Calculated properties

formula & space group & case & theory & remark & result & lab value \\
\hline
CaMnSi$_{2}$O$_{6}$ & #148 & - & PBEsol & - & volume 12.4 Å³ per atom & CaMnSi2O6 (C2/c): volume = 11.48 Å³/atom (diffraction) \\
Ga$_{2}$MoWO$_{8}$F$_{2}$ & #115 & +0.8% uniaxial strain along [100] & PET-OMat-S+D3(BJ) (machine-learned potential) & - & volume 13.5 Å³ per atom & - \\
CsTaOBr3Cl & P1 & - & HSE06 & doubtful: it includes the strain energy of another functional's geometry & energy of mixing from CsTaOCl4 and CsTaOBr4 in the C2 structure -1.409 meV/atom & - \\
SrSn3Te3Se & Amm2 & - & MS-PBEl & - & volume 32.6 Å³ per atom & - \\